Simulation summary

LaIr2Al3 (space group P6/mmm) | LAK | ΔHf -0.9 eV per atom
InAlGa2Sb4 (space group Amm2) | r2SCAN | V/N 31 A^3/atom
La₄O₄STe (space group Cmmm, no. 65), +1.6% (100) biaxial strain, out-of-plane dimension fixed | HSE06 | calculated Eg^dir 3.322 eV
zinc-blende ZnSe (space group F-43m), +3% uniaxial strain along [001] | r²SCAN+D3(BJ)-ATM | V/N 23 A^3/atom [experiment: unstrained ZnSe (F-43m): volume 22.55 Å³/atom (diffraction)]